DFT results

We ran r2SCAN+U on ilmenite-type MnSnO3 (R-3) and found that its computed band gap is 1.55 eV.
Experimentally, KFeO2 (Pbca) has a volume of 15.55 Å³/atom (diffraction). We ran r2SCAN+U on orthorhombic potassium ferrite (No. 61) and found that its volume is 15.6 Å³/atom.
When V5Si3B (P63/mcm) is calculated with r²SCAN, the net moment is 0.00 μB/atom.
We ran r2SCAN+rVV10 on tetragonal MgTlAs (No. 129) and found that its density is 6.71 g/cm³, its energy above competing phases is 41 meV/atom and its cohesive energy is 2.81 eV/atom.
We ran r²SCAN on tetragonal BeAl2SiAs4 (No. 82) and found that its density is 3.89 g/cm³, its energy above competing phases is 16 meV/atom and its cohesive energy is 3.83 eV/atom.
We ran r²SCAN on ScZrTe3 (R3m) and found that its density is 5.64 g/cm³, its energy above competing phases is 80 meV/atom, its cohesive energy is 4.49 eV/atom and its states at Fermi level is 0.51 per eV per atom.
When Mo2Re (P-3m1) is calculated with r2SCAN+rVV10, the net moment is 0.00 μB/atom.
We ran r²SCAN on cubic La3Co8 (No. 229) and found that its largest atomic moment is 1.90 μB, its magnetisation is 0.74 T, its size of the spin polarisation at Fermi level is 47 % and its lead of parallel spins over the best other order is 49 meV per magnetic atom.